Computed values

## rhombohedral Hf3Si4C7 in R3m, #160
r²SCAN+rVV10+SOC results
direction-averaged hole mass m_h (harmonic mean): 1.537 mₑ

## monoclinic strontium mononitride in C2/m, #12
GGA-PBEsol results
E_f: -0.62 eV atom⁻¹

## rhombohedral Ba2PI in R3m, #160
r²SCAN results
remark: doubtful
direction-averaged hole mass m_h (harmonic mean): 2.308 mₑ

## rhombohedral potassium nitrate in R3m, #160, (10-10) in-plane biaxial strain of +1%
HSE06@PBE results
calculated energy gap: 5.16 eV

## monoclinic BaCa3MgTe5 in Cm, #8
HSE results
remark: doubtful: it includes the strain energy of another functional's geometry
E_f: -1.66 eV atom⁻¹

## tetragonal Sc3Pd2Au in P4/mmm, #123, with the lattice vectors of Sc3Pd2Cu
GGA-PBEsol results
near-Fermi-level density of states (DOS, window half-width ≈ 0.2 eV): 0.752 states/eV per atom

## γ-titanium aluminide, shear strain of +1.2% between the [001] and [110] directions
r²SCAN results
calculated energy gap: 0.00 eV
expt.: unstrained TiAl (phase not stated): band gap = 0 eV (metallic, no gap)

## tetragonal PbSbO2I in I4mm, #107
GW (G0W0@PBEsol) results
calculated energy gap: 2.08 eV
expt.: PbSbO2I (alloy, I4/mmm): band gap = 2.48 eV (UV/Vis diffuse reflectance)

## rhombohedral NaAsTe2 in R3m, #160
GGA-PBEsol results
elastic constant C13: 20.49 GPa
elastic constant C33: 56.93 GPa
elastic constant C44: 11.39 GPa
Poisson's ratio (Hill): 0.298
polycrystalline P-wave velocity: 3.333 km s⁻¹
transverse sound velocity v_t of the polycrystalline aggregate: 1.787 km s⁻¹

## rhombohedral LaIrAs2 in R-3m, #166
r²SCAN results
lowest q = 0 optical phonon frequency ν_opt (minus sign if imaginary): 96.21 1/cm

## In2CoSn in P63/mmc
GGA-PBEsol results
remark: without LO-TO splitting
highest phonon wavenumber at q = 0 (without LO–TO splitting): 149 1/cm

## Al8P7As in F-43m
GGA-PBEsol results
volume: 20.7 Å^3/atom